Benchmark for C22H18Br4O4 (C2/m)

Volume. Calculations give 10.81 Å³/atom with r²SCAN+rVV10. Experiment gives 11.20 Å³/atom (100 K, diffraction).